First-principles data

Compound	Symmetry	System	Theory	Remark	Theoretical bandgap energy [eV]	experimental value
(010) Ba2ZnSn surface	No. 11	t_film = 12.0 Å	DFT-HSE06	-	0.2	-
K2Na2SeTe	No. 99	-	DFT-HSE06	-	2.8	-
PtSiS3	C2/m	-	r²SCAN+rVV10	-	1.8	-
(100) CdHg4Se4Te surface	No. 119	t_film = 6.6 Å	DFT-r2SCAN	-	0.7	-
(001) Ca2LaSbO6 surface	No. 14	t_film = 16.5 Å	DFT-r2SCAN	doubtful: the cells may differ in a second way, such as a distortion that only some of them made, so their differences needn't come from the stated change	3.6	-
(11-20) SrZn2P2 surface	No. 164	t_film = 6.1 Å	DFT-HSE06	-	1.5	bulk SrZn2P2 (P-3m1): band gap = 1.7 eV (powder, diffuse reflectance)
(0001) NiGeO3 surface	No. 148	t_film = 9.1 Å	DFT-r2SCAN	-	1.9	-
In4PN3	No. 186	-	DFT-HSE06	-	0.5	-
(101) Ti3Ru2Pt surface	No. 123	t_film = 5.9 Å	HISS	-	0.0	-
NiSe (nickel selenide)	No. 166	free-standing 2D crystal, 4 monolayers	HSE06+D3(BJ)	-	0.0	-
Zr8Au	I4/mmm	(101) surface, 11.6 Å film	HISS	-	0.0	-
TiSe2 (titanium diselenide)	No. 166	free-standing 2D crystal, 2 monolayers	r²SCAN+D3(BJ)	-	0.0	TiSe2 (single layer, (1x1) normal phase, P-3m1): band gap = 0.1 eV (monolayer, film, 300 K, ARPES)
delafossite copper indium oxide	No. 166	-	LAK	-	0.9	-
(10-10) VCu2 surface	No. 191	t_film = 10.7 Å	r²SCAN+rVV10	-	0.0	-
PbMn2Cl6	P-31m	(11-20) surface, 6.4 Å film	r²SCAN+rVV10	-	3.1	-
Zr3NbC2N2	No. 187	-	HISS	-	0.0	-